First-principles data

Formula; Space group; Case; Method; Volume [Å³ per atom]; expt.
ordered ZnTe₀.₇₅S₀.₂₅; #8; P1 order with 46% unlike pairs; GGA-PBEsol; 25.4; -
Cr2Ti2C3Si; P3m1; -; DFT-LDA; 10.0; -
GaBAsSb; #160; at 2.5 GPa; DFT-LDA; 18.5; -
Sb₂GaP₃; #187; -; GGA-PBEsol; 24.5; -
HfZrMo4; F-43m; at 15 GPa; MACE-MPA-0 (machine-learned potential); 17.0; -
hcp Re; #194; -0.75% biaxial strain in the (0001) plane; PET-OMAD-S (machine-learned potential); 14.4; unstrained Re (P63/mmc): volume = 14.71 Å³/atom (diffraction)
ZnPbS₂; #140; -; DFT-LDA; 19.9; -
zinc-blende NbN; F-43m; -; DFT-LDA; 12.8; NbN (Fm-3m): volume = 10.50 Å³/atom (diffraction)
Sn₂ScAuO₆; #25; at 2.5 GPa; PET-MAD-S 1.6 (machine-learned potential); 13.1; -
CdGeAs₂; #38; -1% biaxial strain in the (001) plane; SevenNet-0 (machine-learned potential); 26.7; -
stannite Cu2MnSnS4; I-42m; -; PET-OMat-S (machine-learned potential); 20.6; -
SnHfSO; #156; -; SCAN; 18.7; -
ordered Hf₀.₇₅Zr₀.₂₅N; #44; -2% uniaxial strain along [010]; PET-OMat-S (machine-learned potential); 11.7; -
CuPt-type AgPt; -; -; SevenNet-0 (machine-learned potential); 16.5; -
InGaAsSb; Ima2; -; PET-OMAD-S (machine-learned potential); 28.4; -
ilmenite TiCoO₃; -; -1.5% biaxial strain in the (10-10) plane; GGA-PBE; 10.2; unstrained TiCoO3 (R-3): volume = 10.31 Å³/atom (diffraction)